First-principles data

With PBE+D3(BJ), we obtain for the (11-20) surface of alpha-LiAlO2 [R-3m] (5.6 Å film) a conduction band minimum below the vacuum level of 2.4 eV.
With PW91, we obtain for the (010) surface of V3Ga [Cmmm] (6.2 Å film) a N(E) within ~0.2 eV of EF of 1.226 states/eV per atom.
Calculations on the hafnium titanium oxide HfTiO4 [P21/m] with GGA-PBEsol yield a calculated widest DOS gap near the Fermi level EF of 3.071 eV and a calculated electronic gap between occupied and empty levels of 3.071 eV. As measured, HfTiO4 (orthorhombic, Pbcn) has an optical gap of 3.42 eV (nanostructure, nanocrystalline sputtered film, allowed indirect transition, optical transmission).
Calculations on the cobalt nickel silicide Co3NiSi8 [Pm-3m] with LDA (VWN) yield a calculated band gap Eg of 0.0 eV.
Calculations on MnPSe3 [R-3] with DFT-LDA (remark: not the ground state) yield a total magnetic moment per atom of 0.9 μ_B/atom.
Calculations on the (11-20) surface of Ga2CO [P3m1] (5.0 Å film) with PBE+D3 (remark: doubtful) yield a N(E) within ~0.2 eV of EF of 0.143 states/eV per atom.
Calculations on the (11-20) surface plane of L11 NiCu (7.4 Å thick) with GGA-PBEsol yield a WF of 4.6 eV.
With DFT-LDA, we obtain for a sheet of PbO [P4/nmm] (4 layers) an ionization potential of 4.5 eV.
With GGA-PBEsol, we obtain for the (100) surface of CoAg2Cu [Ama2] (4.3 Å film) a total magnetic moment per atom of 0.4 μ_B/atom.
With DFT-LDA, we obtain for SrFe2As2 [I4/mmm] (remark: doubtful) a calculated band gap Eg of 0.0 eV.
With r²SCAN, we obtain for intermetallic Nb6AlIr [Pm-3] a N(E) within ~0.4 eV of EF of 0.833 states/eV per atom, a G_VRH of 95.41 GPa, a polycrystalline Young's modulus (Hill) of 246.9 GPa, a maximum zone-centre vibrational frequency of the computational cell of 306.0 cm-1, a ΔH_mix relative to Nb3Ir (Pm-3n) and Nb3Al (Pm-3n) of -27.70 meV/atom and a Voigt-Reuss-Hill Poisson ratio ν_VRH of 0.294.
With GGA-PBEsol, we obtain for Bi replacing Sn in titanium tin sulfide TiSn3S8 [R-3m] (site fraction 1/6) (remark: doubtful) a total spin magnetic moment of the cell of 0.366 μ_B and a maximum local spin moment of 0.036 μ_B.
Calculations on the hafnium molybdenum titanium oxide HfMo2TiO8 [P2/m] with GGA-PBEsol yield a D_calc of 6.669 g/cm^3, an average nearest-neighbor distance of 1.995 Å, a lattice parameter along the a axis of 4.672 Å, a cell length b of 3.121 Å, a c-axis lattice parameter of 9.327 Å and a conventional unit cell angle β of 90.23 degrees.
With GGA-PBEsol, we obtain for the (1 1 1) surface plane of bcc Fe (8.2 Å thick) a WF of 3.9 eV. Measurements on the (111) surface of Fe (Im-3m) find a work function of 4.81 eV (bcc, single crystal, (111) face, photoemission).
Calculations on the (10-10) surface of 1T-NiTe2 [P-3m1] (9.9 Å film) with GGA-PBEsol yield a WF of 4.8 eV. As measured, NiTe2 (P-3m1) has a work function of 4.5 eV (single crystal, (0001) face, 300 K, low-energy cutoff in two-photon photoemission).
Calculations on the (100) surface of orthorhombic NiGe [Pnma] (7.9 Å film) with GGA-PBEsol yield a WF of 4.7 eV.